Simulation summary

crystal	symmetry	case	theory	remark	result	measured
Ga2Al3PAs4	Imm2	-	DFT-r2SCAN	-	energy of formation -0.57 eV per atom	-
Nb$_{4}$W$_{2}$Ta$_{3}$	P$\bar{3}$m1	-	PET-OMat-S (machine-learned potential)	-	elastic constant C44 36.28 GPa; Poisson's ratio (Hill average) 0.429; longitudinal speed of sound in a polycrystal 4.199 km/s; transverse speed of sound in a polycrystal 1.480 km/s; elastic Debye temperature 192.0 K	-
BaCaHf$_{2}$O$_{6}$	Pmm2	-	mBJ	doubtful	hole mass (harmonic mean over directions) 1.855 m_e	-
FePSe	P2$_{1}$/c	-	DFT-PBEsol	doubtful: the gap is so narrow that the bands may be inverted	mean electron mass 1.95 electron masses	-
C$_{6}$N$_{6}$Te$_{3}$	P2$_{1}$/m	-	DFT (LDA)	doubtful	calculated smallest direct gap 0.435 eV	-
Ti$_{4}$Mn$_{3}$Fe	P4/mmm	+3% biaxial strain in the (100) plane, other dimensions held	DFT-PBEsol	-	calculated band gap 0.00 eV	-
ScGaGe	Cmcm	-	SOGGA	-	density of states within about 0.2 eV of the Fermi level 0.345 states/eV per atom	-
KTlC$_{2}$O$_{6}$	R$\bar{3}$	-	DFT-r2SCAN	-	onset of strong absorption (10 per μm) 3.489 eV; reflectance at 589 nm 9.612 %; refractive index at 589 nm 1.899; extinction coefficient at 589 nm 0.000; refractive index at 193 nm 1.557; extinction coefficient at 193 nm 0.123	-
Na2CuSbS4	Amm2	-1.5% biaxial strain in the (001) plane	vdW-DF2	doubtful	density of states within about 0.2 eV of the Fermi level 0.686 states/eV per atom	-
HPC-Bi$_{2}$O$_{3}$	-	-	TM	-	volume 15.0 Å³ per atom	Bi2O3 (P-421c): volume 16.88 Å³/atom (diffraction)
Ag$_{3}$Au$_{3}$Sn$_{2}$	R3m	-	PET-MAD-S 1.6 (machine-learned potential)	-	energy of formation 0.01 eV per atom	-
MoIr$_{3}$	I4/mmm	-	DFT-PBEsol	-	density of states within about 0.2 eV of the Fermi level 0.851 states/eV per atom; mean Fermi velocity 4.706 10⁵ m/s	-